[PBEsol+SOC] ordered Sb2Se0.5Te2.5, sheet: theoretical smallest direct gap = 0.573 eV
[HSE06@PBE] w-BN, [11-20] axis strained uniaxially by +3%: theoretical smallest direct gap = 9.541 eV; vs experimental value: BN (hexagonal (layered), P63/mmc): smallest direct gap 6.42 eV (film, 300 K, photocurrent excitation spectroscopy)
[r²SCAN] Y3AlO6 [#8], -1.2% biaxial strain parallel to (001): theoretical smallest direct gap = 4.706 eV
[HSE06] CdMgSSe [#156]: theoretical smallest direct gap = 2.172 eV
[r²SCAN] MoO2Br2 [#9], shear strain of +1.5% between the [001] and [010] directions: theoretical smallest direct gap = 1.304 eV
[HSEsol] HfZr2GeO8 [#25]: theoretical smallest direct gap = 2.203 eV
[PBEsol] BaSrTi2O6 [#123]: theoretical smallest direct gap = 1.871 eV; vs experimental value: BaSrTi2O6 (alloy, Pm-3m): smallest direct gap 3.96 eV (film, optical transmittance)
[PBE] SnGeSi2O8 [#44], at 5 GPa: theoretical smallest direct gap = 2.865 eV
[LDA] 1T-SnSe2 [#164]: theoretical smallest direct gap = 0.608 eV; vs experimental value: smallest direct gap 1.62 eV (CdI2 type, single crystal, 300 K, forbidden direct transitions, optical absorption edge)
[HSE06] SnO2, sheet: theoretical smallest direct gap = 4.957 eV
[PBEsol] GaAl2P3 [#156]: theoretical smallest direct gap = 2.025 eV
[HSE06@PBE] W2MoS4Se2, sheet, +4% equibiaxial in-plane strain: theoretical smallest direct gap = 1.857 eV
[GW (G₀W₀@PBE)] B3 MgO: theoretical smallest direct gap = 5.764 eV; vs experimental value: MgO (Fm-3m): band gap 7.8 eV
[HSE06@PBE] hexagonal Ge2Bi2Te5 [#164], -1% biaxial strain parallel to (0001): theoretical smallest direct gap = 1.048 eV
[HSE06@PBE] Ta2O5 [#65], -3.6% (001) biaxial strain, out-of-plane dimension fixed: theoretical smallest direct gap = 4.477 eV; vs experimental value: unstrained Ta2O5 (Amm2): band gap 4.0 eV (powder, diffuse reflectance)
[PBEsol] TiO2 [#154], -1.2% biaxial strain parallel to (11-20): theoretical smallest direct gap = 3.517 eV; vs experimental value: unstrained TiO2 (anatase, I41/amd): smallest direct gap 3.98 eV (experiment quoted from earlier work)
[HSE06] MoSSe, sheet: theoretical smallest direct gap = 2.231 eV
[LDA (VWN)] ordered Sn0.25Ge0.75Te [#12], [100] axis strained uniaxially by -1.2%: theoretical smallest direct gap = 0.319 eV
[PBE] TaVO5 [#6]: theoretical smallest direct gap = 1.385 eV
[HSE06@PBE] Sn3GeO4 [Cm], at 6 GPa: theoretical smallest direct gap = 2.140 eV
[HSE06] FeSi-type RuSi (remark: doubtful: the step to a band edge, which was taken from another method's bands, may not hold here): theoretical smallest direct gap = 0.726 eV; vs experimental value: band gap 0.31 eV (activated resistivity)
[r2SCANh] KRbInAgCl6 [#216]: theoretical smallest direct gap = 2.274 eV
[PBEsol] RuFe3C4 [#146]: theoretical smallest direct gap = 0.463 eV
[r2SCAN+D3(BJ)] B4 MgS, from an initial WZ structure: theoretical smallest direct gap = 4.226 eV
[HSE03] Sr2TiZrO6 [P4/mmm]: theoretical smallest direct gap = 3.676 eV
[r²SCAN] AlB5P6 [Cm]: theoretical smallest direct gap = 0.775 eV
[HSE06@PBE] alpha-Na2MoO4: theoretical smallest direct gap = 6.332 eV; vs experimental value: optical gap 4.57 eV (absorption edge from [F(R)hv]^2 plot, UV-Vis diffuse reflectance)
[GW (G₀W₀@PBE)] SnGeTi2O8 [P3]: theoretical smallest direct gap = 6.011 eV
[PBE] HfZrSnS6 [#156], same cell size and shape as HfZrSnSe6: theoretical smallest direct gap = 1.472 eV
[rev-vdW-DF2] orthorhombic SnS [#62], [001] axis strained uniaxially by -0.5%: theoretical smallest direct gap = 0.932 eV; vs experimental value: unstrained SnS (orthorhombic, Pnma): smallest direct gap 1.3 eV (bulk)
[PBE+D3] MgCdZn2O4 [#160], +1.5% biaxial strain parallel to (0001): theoretical smallest direct gap = 0.580 eV
[r²SCAN] BiTaO4 [#60]: theoretical smallest direct gap = 3.493 eV; vs experimental value: BiTaO4 (P-1): band gap 3.06 eV (powder, UV-vis diffuse reflectance)